DFT results

Task: estimate the r2SCAN+rVV10 result for Zr2MoCd (P4/mmm).
Answer: mass density 8.10 g/cc, energy above the convex hull of competing phases 12 meV atom⁻¹, cohesive energy (E_coh) 4.95 eV/atom and D(E_F) 0.80 per eV per atom

Q: What does HSE06 give for Ba7Ga2(PO4)6 (R3)?
A: The calculated minimum direct band gap is 6.44 eV.

Q: What does r²SCAN give for perovskite TmRhO3?
A: The mass density is 9.63 g/cc and the energy above the convex hull of competing phases is -47 meV atom⁻¹.

Task: estimate the BEEF-vdW against the same mixture result for PtCdIn (F-43m) (compare: mixture).
Answer: ΔE vs. competing-phase mixture (BEEF-vdW) 15 meV atom⁻¹

Task: estimate the r2SCAN+rVV10 result for La3Ru4I (P-6m2).
Answer: average volume per atom 26 Å^3/atom

Q: What does PBE, from the optical spectrum give for Y2AlSi2 (Immm) (wavelength: 300, thickness: 10)?
A: The free-carrier plasma energy is 4.02 eV.

Q: What does HSE06 give for Lu3Al5C6 (P31m)?
A: The calculated E_gap is 1.2 eV.

Q: What does r²SCAN give for CaNbO3(OH) (P21)?
A: The static relative permittivity is 23.

Task: estimate the anisotropic Eliashberg theory in PBEsol result for CaPdBi (F-43m).
Answer: critical temperature within the anisotropic Migdal–Eliashberg formalism 0.4 K

Task: estimate the at 0 K, r2SCAN+rVV10 result for Ba2MgZnS4 (Cm).
Answer: max. clamped EO coefficient r_ij 5.83 pm/V, clamped (n³r)_max 59.2 pm/V and maximum clamped EO figure of merit n³r/ε_r (ε_r in the field direction) 3.06 pm/V

Q: What does LDA give for MgZrIr2 (Fm-3m)?
A: The formation enthalpy is -0.7 eV/atom.

Task: estimate the HSE06 result for Cs2LiScCl6 (P-3m1).
Answer: calculated minimum direct band gap 5.47 eV

Task: estimate the r2SCAN+rVV10 result for indium monotelluride (InTe) (P63/mmc).
Answer: formation enthalpy -0.4 eV/atom
In the lab, InTe (I4/mcm) shows a formation enthalpy of -71.2 kJ/mol (298.15 K, direct synthesis in a calorimetric bomb).

Task: estimate the r2SCAN, of the electrons alone, at long wavelengths result for wurtzite-kesterite copper zinc silicon sulfide.
Answer: optical birefringence 0.054 and RI 2.602

Task: estimate the HSE06 result for lead fluorochloride (PbClF) (Pnma) (remark: without LO-TO splitting).
Answer: highest phonon wavenumber at q = 0 (without LO–TO splitting) 294 cm^-1

Q: What does r2SCAN+rVV10 give for Rb2Hg3PbBi4 (P4mm)?
A: The formation enthalpy is -0.2 eV/atom.

Q: What does r²SCAN give for MgAgAl (Imma)?
A: The net magnetization is 0.0 μ_B/atom.

Q: What does HSE06 give for Ba(N3)I (P21/m)?
A: The calculated minimum direct band gap is 4.08 eV.

Q: What does a learned potential, harmonic, on a structure that the potential relaxed and DFT didn't give for GaAsH2Br2 (C2221)?
A: The wavenumber of the lowest-lying q = 0 optical phonon computed with an ML potential (negative for an unstable mode) is 30 cm^-1, the maximum phonon frequency at Γ from a machine-learned interatomic potential (no NAC) is 2307 cm^-1, the lowest phonon frequency at cell-doubling wavevectors from a machine-learning potential (negative if imaginary) is 13 cm^-1, the MLIP minimum phonon frequency ω_min (negative if imaginary, otherwise 0) is 0 cm^-1, the MLIP maximum phonon frequency is 2308 cm^-1 and the mean phonon frequency ⟨ω⟩ (MLIP) is 471 cm^-1.

Task: estimate the r2SCAN+D4, averaged at 300 K result for ZnGa5Se6 (P-3m1).
Answer: direction-averaged hole mass 0.69 mₑ

Task: estimate the r2SCAN+D4 result for Cu2IBr (Pnma).
Answer: calculated E_gap 1.8 eV

Q: What does HSE06 with spin-orbit coupling give for ZnInGaSe4 (I-4)?
A: The energy gap E_g from the HSE06 hybrid functional with spin–orbit interaction is 1.84 eV, the Δ_SO (HSE06+SOC) is 0.431 eV, the HSE06 spin-splitting energy ΔE at the VBM is 0.000 meV, the Rashba spin-orbit coupling parameter at the top of the valence band in HSE06 is 0.04 eV Å, the spin splitting at the bottom of the conduction band with the HSE06 hybrid functional is 0.000 meV and the HSE06 Rashba coefficient α_R at the CBM is 0.09 eV Å.

Task: estimate the r2SCAN, of the electrons alone, at long wavelengths result for Ac3Cu3Sb4 (I-43d).
Answer: RI 4.475 and optical birefringence 0.000

Task: estimate the r2SCAN+rVV10 result for Na2LiAlF6 (Ibca).
Answer: lowest optical phonon frequency at Γ 54 cm^-1 and highest Γ-point phonon frequency including LO–TO splitting 705 cm^-1